Computed values

With PBEsol, we obtain for rhombohedral LaTlS₂ (R3̄m) a Debye temperature derived from elastic moduli of 213.5 K.
With r2SCAN, we obtain for triclinic rubidium hydroselenide (P1̄) an average volume per atom of 29.4 A^3/atom.
With TM, we obtain for GeSi8C (R3m) (+1% biaxial strain in the (10-10) plane) an electronic DOS in a window of about ±0.2 eV centered on the Fermi energy of 0.070 states/eV per atom.
Calculations on cubic MnPd₂Pb (Fm3̄m) with PET-OMat-S (machine-learned potential) yield an average volume per atom of 17.6 A^3/atom.
In the lab, unstrained LaGaO3 (R-3c) shows a volume of 11.91 Å³/atom (diffraction). Calculations on rhombohedral lanthanum gallium oxide (+3.6% equibiaxial strain in (0001)) with PBEsol yield an average volume per atom of 12.3 A^3/atom.
With PBEsol, we obtain for monoclinic Cd₂SiGeP₂Bi₂ (C2) a ΔE_f of 0.10 eV per atom.
With r2SCAN+rVV10, we obtain for hexagonal SrPd₂Ga₃ (P6/mmm) (remark: doubtful: it includes the strain energy of another functional's geometry) a ΔE_f of -0.66 eV per atom.
With LDA, we obtain for monoclinic W₂AlGaS₈ (Cm) (strained +6.75% in shear between [010] and [100]) an electronic DOS in a window of about ±0.4 eV centered on the Fermi energy of 0.220 states/eV per atom, an E_strained − E_unstrained of 13.20 meV/atom and a shear stress component of 3.556 GPa.
With r2SCAN50, we obtain for trigonal Ga₃AlP₂As₂ (P3m1) (uniaxial strain ε = +0.8% along [11̄00]) a computed band gap of 4.05 eV.
Calculations on tetragonal ZrMnPt (P4/nmm) with PBEsol (remark: not the ground state) yield an isotropic aggregate V_S of 2.197 km s⁻¹ and a Debye temperature derived from elastic moduli of 286.3 K.
Calculations on monoclinic CaSe₃ (Pc) with r2SCANh+SOC yield an average volume per atom of 26.3 A^3/atom.
With r2SCAN, we obtain for orthorhombic MoCo (Pmma) a density of 10.17 g cm⁻³, an average nearest-neighbor distance ⟨d_NN⟩ of 2.571 Å, a lattice constant a of 4.231 Å, a b of 2.616 Å, a unit-cell edge length c of 4.568 Å and a mean distance between the cobalt site and the 12 closest atoms of 2.608 Å.